Computed values

Compound, Space group, Functional, Remark, Volume [Å³/atom], expt.
rhombohedral Pd5 Sn1, R32, hybrid DFT (HSE06), -, 15.6, -
tetragonal As1 Cu1 In2 S2, I4̄m2, DFT (r2SCAN), -, 23.6, -
orthorhombic Ge1 Pt1 Se1, Pca2₁, hybrid DFT (HSE06), -, 18.3, volume = 18.24 Å³/atom (diffraction)
La2HfRuAs2O2, P-4m2, TM, -, 18.8, -
monoclinic Hg2 S2 Se1 Sn4 Te3, Pm, hybrid DFT (HSE06), -, 30.3, -
monoclinic Ir1 Y8 Zn2, C2/m, DFT (r2SCAN), -, 26.7, -
ScAuSnS4, Imma, DFT (r2SCAN), -, 22.0, -
triclinic As4 Ba4 Mn3 N2 Ni1, P1, DFT (r2SCAN), doubtful, 22.8, -